LiMo2O12Y5 (space group Cm, no. 8); HSE06; computed band-gap energy 1.8 eV
BiCa2O6Ta (space group R-3, no. 148); HSE06; computed band-gap energy 3.4 eV
lithium zinc thiophosphate (LiZnPS4) (space group I-4, no. 82); HSE06; computed band-gap energy 3.9 eV; vs measured: band gap 3.38 eV (powder, optical gap)
CsKSb2Sn2 (space group P3m1, no. 156); r2SCAN+rVV10; computed band-gap energy 0.5 eV
C3H16As2N2O8 (space group C2/c, no. 15); r2SCAN+rVV10; computed band-gap energy 5.2 eV
AuKMnS2 (space group Cmme, no. 67); HSE06; computed band-gap energy 2.4 eV
Mg2RhSc (space group Cmcm, no. 63); r²SCAN; computed band-gap energy 0.0 eV
BiNi4O8 (space group R-3, no. 148); r2SCAN+U; computed band-gap energy 0.0 eV
MnO4Sb (space group Cmmm, no. 65); HSE06; computed band-gap energy 3.4 eV
K2FeF6 (space group C2/m); HSE06; computed band-gap energy 2.2 eV
SiSr2Zn (space group P2_1/m, no. 11); r²SCAN; computed band-gap energy 0.0 eV
AsCdHSr (space group P6_3mc, no. 186); HSE06; computed band-gap energy 1.8 eV
ordered Rb0.2K0.8Br (space group I4/mmm, no. 139); HSE06; computed band-gap energy 5.6 eV
O6OsRa2Sr (space group I4/m, no. 87); HSE06; computed band-gap energy 1.1 eV
ordered LaSe0.75S0.25 (space group Cmmm, no. 65); HSE06; computed band-gap energy 0.0 eV
wurtzite indium arsenide; GW (G0W0 from HSE06); computed band-gap energy 0.6 eV; vs measured: InAs (wurtzite, P63mc): band gap 0.48 eV (nanostructure, 10 K, polarized photocurrent spectroscopy)